{"formula": "AlLiO6Si2", "sg": "C2/c", "xc": "HSE06 hybrid DFT", "calculated VBM–CBM gap [eV]": 7.54}
{"formula": "CF7N", "sg": "P21/m", "xc": "HSE06 hybrid DFT", "calculated VBM–CBM gap [eV]": 9.17}
{"formula": "BiI4Li", "sg": "P2/m", "xc": "G0W0 with spin-orbit coupling", "calculated VBM–CBM gap [eV]": 2.37}
{"formula": "MgOTi3", "sg": "P4/mmm", "xc": "r2SCAN meta-GGA", "calculated VBM–CBM gap [eV]": 0.00}
{"formula": "Ni2SiO4", "sg": "Fd-3m", "xc": "HSE06 hybrid DFT", "calculated VBM–CBM gap [eV]": 4.94}
{"formula": "arsenic monosulfide", "sg": "C2/c", "xc": "HSE06 hybrid DFT", "calculated VBM–CBM gap [eV]": 2.37, "measured": "As4S4 (P21/c): band gap 2.4 eV (single crystal, photoconductivity threshold)"}
{"formula": "Sb4SiSr2", "sg": "I-42d", "xc": "HSE06 hybrid DFT", "calculated VBM–CBM gap [eV]": 0.07}
{"formula": "laurite (ruthenium(IV) sulfide)", "xc": "G0W0 with spin-orbit coupling", "calculated VBM–CBM gap [eV]": 1.32, "measured": "band gap 1.3 eV"}
{"formula": "HfO3Ra", "sg": "Pm-3m", "xc": "DD-r2SCANH with spin-orbit coupling", "calculated VBM–CBM gap [eV]": 5.94}
{"formula": "FeO6OsPb2", "sg": "Imma", "xc": "HSE06 hybrid DFT", "calculated VBM–CBM gap [eV]": 0.00}
{"formula": "BeGeN2", "sg": "P-4m2", "xc": "HSE06 hybrid DFT", "calculated VBM–CBM gap [eV]": 4.36, "measured": "BeGeN2 (Pmc21): band gap 4.9 eV (powder, diffuse reflectance)"}
{"formula": "Ba3Cu2O6", "sg": "Cmmm", "xc": "HSE06+D3", "calculated VBM–CBM gap [eV]": 1.89}